DFT results

Cd3Hg2S2Te3 (space group R3m), (11-20) surface, 6.6 Å film
functional: HISS
VBM depth below vacuum: 6.0 eV

TaPt (space group #129), Pt-site Pd, 1 in 16
functional: SG4
remark: doubtful: it includes the strain energy of another functional's geometry
energy of substitution: 0.4 eV

Cs₂RuCl₅Br (space group #107), neutral Ru vacancy defect, 36-atom cell, from the pure elements
functional: r2SCAN+rVV10
remark: doubtful: it includes the strain energy of another functional's geometry
formation enthalpy: 4.1 eV

CoPS (space group Pmn21), (100) surface, 13.4 Å film
functional: r²SCAN
average nearest-neighbor distance: 2.153 Å
separation of the film's two opposite outermost atomic planes: 12.09 Å
separation of the closest pair of atoms: 2.098 Å

W3Ni2N (space group P4132), O substituting for N, 1 in 4
functional: r2SCAN+rVV10
DOS within ~0.4 eV of E_F: 0.492 states/eV per atom

InGa₅N₃As₃ (space group #156), N-site Si (site 1 of 3), 1 in 12
functional: LDA
remark: doubtful: it includes the strain energy of another functional's geometry
energy of substitution: 1.9 eV

cristobalite-type GeO₂ (space group #92), Ge-site Pb, 1 in 8
functional: GW (G0W0 from r2SCAN)
calculated width of the largest electronic gap close to E_F: 4.849 eV
calculated E_gap (HOMO-LUMO): 4.849 eV
expt.: undoped GeO2 (rutile, P42/mnm): band gap 4.68 eV (10 K, optical absorption)

CaPd₇ (space group #225), Pd-site Co (next to 12 Pd), 1 in 28
functional: HISS
DOS within ~0.4 eV of E_F: 0.264 states/eV per atom
largest single-site spin moment (m_max): 2.681 μB

Au₄GeO₄ (space group #86)
functional: r²SCAN
remark: doubtful: two programs disagree under PBEsol
ΔE_f: -0.5 eV per atom

Pt₇Cu (space group #225), Pt-site Sc (next to 12 Pt), 1 in 28
functional: GGA-PBEsol
energy of substitution: -3.5 eV

(11-20)-oriented BaGaAl surface (space group #187), 13.3 Å film
functional: vdW-DF-C09
remark: doubtful: it includes the strain energy of another functional's geometry
surface energy: 1.1 J/m²

MnAu₄Al₂ (space group #139), neutral Mn vacancy defect, 28-atom cell
functional: HSE12s
remark: doubtful
total spin moment m_s of the cell: 4.741 μB

(101)-oriented Mg₅IrPd₄ surface (space group #123), 9.3 Å film
functional: GGA-PBEsol
DOS within ~0.2 eV of E_F: 0.420 states/eV per atom

Ti₃Ni₃Ge₂Si (space group #189)
functional: GGA-PBEsol
ΔE_f: -0.8 eV per atom

Y₂Rh₃Au (space group #166), Au-site Pd, 1 in 4
functional: r²SCAN
DOS within ~0.4 eV of E_F: 0.731 states/eV per atom

KB₂TaO₆ (space group #31), neutral B vacancy defect, 40-atom cell
functional: r²SCAN
average displacement of first-nearest-neighbor atoms away from the defect site: -0.142 Å
maximum host-atom displacement Δr_max: 1.062 Å

(100)-oriented melilite-type Be₂Y₂SiO₇ surface, 3.6 Å film
functional: HISS
VBM depth below vacuum: 7.7 eV

Ta₄RhCo (space group #124), Co-site Fe, 1 in 4
functional: HSE
DOS within ~0.4 eV of E_F: 0.627 states/eV per atom

V3Mo3Si2 (space group R32), Al substituting for Si, 1 in 8
functional: r²SCAN
energy of substitution: 0.9 eV

Ca2NH (space group R-3m), (11-20) surface, 14.1 Å film
functional: LDA
remark: doubtful: it includes the strain energy of another functional's geometry
surface energy: 1.3 J/m²

Sn₂PbCdS₄ (space group #123)
functional: PET-MAD-S 1.6 (machine-learned potential)
ΔE_f: -0.5 eV per atom

LiCrSe₂, (11-20)-oriented slab, about 7 Å thick ({110} on the underlying cubic axes), with Cu for the outermost Li
functional: EV93
largest single-site spin moment (m_max): 3.112 μB

(100)-oriented Sc₄SbTe₃ surface (space group #139), 8.7 Å film
functional: r2SCAN+SOC
DOS within ~0.2 eV of E_F: 0.610 states/eV per atom

hollandite KCr₄O₈, neutral O vacancy defect (site 1 of 2), 26-atom cell, from the pure elements
functional: SOGGA
remark: doubtful: it includes the strain energy of another functional's geometry
formation enthalpy: 4.3 eV